First-principles data

| Formula | Space group | Method | Result | observed |
|---|---|---|---|---|
| RbSrCrO4 | P21/m | r2SCAN+U | electron effective mass 4.70 electron masses | - |
| Ba$_{3}$In$_{4}$Sn$_{2}$ | C2/m | r2SCAN meta-GGA | bulk modulus 33 GPa | - |
| Ce$_{5}$NdN$_{6}$ | C2/m | r2SCAN meta-GGA | states at the Fermi level per eV per atom of its element (Ce 5d) 0.28; states at the Fermi level per eV per atom of its element (Ce 4f) 1.70; states at the Fermi level per eV per atom of its element (Nd 5d) 0.35; states at the Fermi level per eV per atom of its element (N 2p) 0.032 | - |
| orthoferrite TbFeO$_{3}$ | - | r2SCAN+U shifted to the HSE06 gap | refractive index at long wavelengths 2.18; electronic permittivity 4.77; refractive index at 589 nm 2.26; birefringence at long wavelengths 0.045; birefringence at 589 nm 0.053; Abbe number 19 | electronic permittivity 4.79 (orthorhombic perovskite, single crystal, along b, 300 K, infrared reflectivity fit) |
| RbKF$_{6}$ | C2/m | r2SCAN meta-GGA | mean Bader charge (Rb) 0.94 e; mean Bader charge (K) 0.92 e; mean Bader charge (F) -0.31 e | - |
| WFeNi$_{2}$ | I-4m2 | r2SCAN meta-GGA | unscreened plasma energy of free electrons 4.25 eV; lowest plasmon 16.59 eV; sunlight absorbed by an opaque piece 40 %; daylight through a 10 nm film 12 %; width of hyperbolic range 0.00 eV; mean interband ε2 from 800 to 2500 nm 37 | - |
| Ag$_{2}$PdCr$_{2}$O$_{6}$ | C2/m | r2SCAN+U | distance to the next valence band of its spin 0.26 eV | - |
| TiNi$_{9}$As$_{2}$ | P4/mmm | r2SCAN meta-GGA | absorption of a small sphere in water (400 to 700 nm) 13 μm²/μm³; absorption of a small sphere in water (700 to 1350 nm) 2.7 μm²/μm³ | - |
| chromium(V) fluoride (CrF$_{5}$) | P2$_{1}$ | HSE06 hybrid DFT | sizes of the largest moments within atomic spheres (Cr) 0.83 μB | - |
| Ir$_{2}$PdZn$_{6}$ | P-31m | r2SCAN meta-GGA | plasma frequency 5.14 eV; rms Fermi velocity 7.24 ×10⁵ m/s; resistivity times mean free path 14.0 ×10⁻¹⁶ Ω m²; lowest plasma frequency 5.11 eV; highest plasma frequency 5.16 eV; resistivity times mean free path along best axis 12.2 ×10⁻¹⁶ Ω m² | - |
| CaAgAlF$_{6}$ | P-31c | r2SCAN meta-GGA | electrons per atom (filled shells, Ag 4d) 10; band centre from the valence band top (filled shells, Ag 4d) -0.56 eV; electrons per atom (filled shells, Al 3p) 0.5; band centre from the valence band top (filled shells, Al 3p) -5.29 eV; electrons per atom (filled shells, F 2p) 5.7; band centre from the valence band top (filled shells, F 2p) -4.03 eV | - |
| ScZr$_{2}$Cu$_{2}$ | P4/mbm | r2SCAN meta-GGA | interband ε2 (0.5 eV) 84; interband ε2 (0.75 eV) 65; interband ε2 (1 eV) 54; interband ε2 (1.25 eV) 39; interband ε2 (1.5 eV) 20; interband ε2 (2 eV) 12 | - |
| YSc$_{3}$Au$_{4}$ | R-3m | r2SCAN meta-GGA | absorption of a small sphere in water (400 to 700 nm) 26 μm²/μm³; absorption of a small sphere in water (700 to 1350 nm) 8.3 μm²/μm³ | - |
| Ca$_{2}$YIn$_{9}$ | P4/mmm | r2SCAN meta-GGA | electrons per atom (filled shells, Y 4d) 2.3; band centre from the Fermi level (filled shells, Y 4d) -2.18 eV; electrons per atom (filled shells, In 5s) 1.2; band centre from the Fermi level (filled shells, In 5s) -5.24 eV; electrons per atom (filled shells, In 5p) 2.1; band centre from the Fermi level (filled shells, In 5p) -2.86 eV | - |
| ScTa$_{6}$C$_{3}$S$_{6}$ | C2/m | r2SCAN meta-GGA | reflectance (450 nm) 31 %; reflectance (550 nm) 33 %; reflectance (633 nm) 36 %; reflectance (650 nm) 38 % | - |
| Rh$_{4}$PdPt$_{4}$ | I4/mmm | r2SCAN meta-GGA | nearest neighbours (Pd–Pt) 2.72 Å; nearest neighbours (Rh–Pt) 2.73 Å | - |